r2SCAN+rVV10 gives KLaSe4Si [P2_1] an elastic constant (C11) of 53.4 GPa, an elastic constant (C12) of 13.9 GPa, an elastic constant (C13) of 13.9 GPa, an elastic constant (C22) of 49.8 GPa, an elastic constant (C23) of 10.1 GPa and an elastic constant (C33) of 36.6 GPa.
r2SCAN predicts that scheelite-type sodium bismuth double tungstate [I-4] has a r2SCAN gap without the coupling of 3.44 eV. Experiment gives NaBiW2O8 (alloy, I41/a) a band gap of 3.5 eV (300 K, optical transmission).
r2SCAN gives In5Sb [Amm2] an absorption of a small sphere in water (400 to 700 nm) of 6.6 μm²/μm³ and an absorption of a small sphere in water (700 to 1350 nm) of 1.6 μm²/μm³.
HSE06 gives NbPtGa [F-43m] a theoretical least direct gap of 1.07 eV, a theoretical band gap with spin-orbit coupling of 0.92 eV and a theoretical least direct gap with spin-orbit coupling of 0.92 eV.